DFT results

Crystal  Space group  Case  Functional  Remark  Result  observed
monoclinic La₃Pd₈Cu  Cm  -  PBEsol  -  density of states within about 0.4 eV of the Fermi level 0.460 states/eV per atom  -
hexagonal WMo₂VTe₈  P-6m2  -  TM  doubtful: the moment doesn't fit the electron count, so bands are partly filled on this k-mesh  largest spin moment on one atom 0.970 μB  -
TaWS2Se2  R3m  -  HSE06+D3(BJ)  doubtful: the average over energy may be far from the value at the Fermi level itself, and can even change the other way  density of states within about 0.4 eV of the Fermi level 0.295 states/eV per atom  -
LiVSi2O6  C2/c  (110) surface, 12.5 Å film  HSE06  -  surface energy 0.79 J/m2  -
LaCuO3  R-3c  Cl substituting for Cu, 1 in 8  PBEsol  -  density of states within about 0.4 eV of the Fermi level 0.210 states/eV per atom  -
rhombohedral Ba₄CaTe₅ (11-20)  R-3m  4.8-Å-thick slab  HSE06  -  ionization energy 4.93 eV  -
rhombohedral InGa₃PAs₃  R3m  -  DD-r2SCANH  -  calculated widest gap near the Fermi level 0.911 eV; calculated gap between filled and empty levels 0.911 eV  -
monoclinic TaW₂SnS₈  Cm  atomically thin sheet, 2-layer-thick film  mBEEF  -  density of states within about 0.2 eV of the Fermi level 0.291 states/eV per atom  -
monoclinic GeSi₁₃C₂  Cm  neutral vacant Si site (site 8 of 10), 32 atoms/cell  r2SCAN  -  mean outward shift of the defect site's first shell of neighbours 0.107 Å; largest shift of a host atom 0.549 Å  -
Rb2Mn3O4  P-1  Al substituting for Mn (site 2 of 2), 1 in 12  HSE06  not the ground state  substitution energy -1.85 eV  -
monoclinic ZnCdHg₃S₂Te₃  Pm  -  r2SCAN  -  mean distance from Cd to its 4 nearest neighbours 2.695 Å; mean distance from Zn to its 4 nearest neighbours 2.520 Å  -
cubic Cr₂₃C₆  Fm-3m  -  HSE06  doubtful: it includes the strain energy of another functional's geometry  energy of formation 0.78 eV/atom  formation enthalpy = -87.2 kcal/mol (298 K)
EuVO₄  -  film with its surfaces parallel to the (001) planes, thickness of about 11 Å, with substitution of the outermost O by Se  PBEsol  -  mean distance to the nearest neighbour 1.948 Å; height between the outermost atoms 11.70 Å; distance from a replaced site to the nearest atom of the rest of the film 2.463 Å  -
rhombohedral La₂Rh₃Zn  R-3m  neutral H interstitial, 24 atoms/cell  HSE06  -  density of states within about 0.4 eV of the Fermi level 0.344 states/eV per atom  -
tetragonal Fe₇Si  I4/mmm  -  PBEsol  -  transverse speed of sound in a polycrystal 3.622 km/s; elastic Debye temperature 545.1 K  -
tetragonal Ru₂RhAl₃ (110)  P4/mmm  4.2-Å-thick slab  r2SCAN+D3(BJ)  -  surface energy 2.87 J/m2  -
orthorhombic Pd₂NiTe₂  Ibam  -  r2SCAN  -  lattice constant a 6.359 Å; lattice constant b 11.44 Å; lattice constant c 5.131 Å; density 9.370 g/cm³; mean distance to the nearest neighbour 2.573 Å; shortest distance between two atoms 2.520 Å  a = 6.286, b = 11.194, c = 5.157 Å (single crystal, 295 K, single-crystal X-ray diffraction, on the paper's own axes)
tetragonal Ca₂Pt₃CuAl₄  P-4m2  -  MS-PBEl  -  density of states within about 0.4 eV of the Fermi level 0.479 states/eV per atom  -
Hf2ZrC3  I4/mmm  (110) surface, 9.3 Å film  LDA  -  work function 4.27 eV  -
cubic PbPo (110)  Fm-3m  7.0-Å-thick slab  TASK  -  calculated smallest direct gap 0.428 eV  -
monoclinic InAlI₄  P2₁/m  neutral vacant I site (site 1 of 6), vs. pure elements, 24 atoms/cell  rVV10  -  defect formation energy 2.81 eV  -
triclinic In₃GaAl₂N₃AsP₂  P1  -  r2SCAN  -  energy of formation -0.29 eV/atom  -
monoclinic HgTl₂PbBr₄  C2/m  -  r2SCAN  -  volume 34.5 Å³/atom  -
TaP  I41md  N substituting for P, 1 in 18  PET-OMAD-S (machine-learned potential)  -  substitution energy 1.05 eV  -
tetragonal La₃Zn₂Al (110)  P4/mmm  13.0-Å-thick slab  r2SCAN  -  density of states within about 0.2 eV of the Fermi level 0.792 states/eV per atom  -
rhombohedral Ni₂CuSn₄ (10-11)  R-3m  7.1-Å-thick slab  r2SCAN  -  density of states within about 0.2 eV of the Fermi level 0.433 states/eV per atom  -
cubic TiAl₃ (111)  -  11.4-Å-thick slab  LDA  -  density of states within about 0.2 eV of the Fermi level 0.386 states/eV per atom  -
HfSn₄SSe₉  -  atomically thin sheet  HSE06  doubtful  ionization energy 6.43 eV  -
tetragonal Nb₄O₅  P4₂/nmc  C incorporated on the O sublattice (site 2 of 2), 1/20 substitution  HSE06  doubtful: it includes the strain energy of another functional's geometry  substitution energy 5.69 eV  -
triclinic AuCu₅Sn₅Bi  P1  neutral Au self-interstitial, 24 atoms/cell  r2SCAN+SOC  -  density of states within about 0.4 eV of the Fermi level 0.333 states/eV per atom  -
Nb2CuZn3  P63/mmc  (10-10) surface, 4.3 Å film  r2SCAN  -  surface energy 1.89 J/m2  -
orthorhombic NbNi₂  Cmcm  -  MACE-MPA-0 (machine-learned potential)  -  bulk modulus 168 GPa  -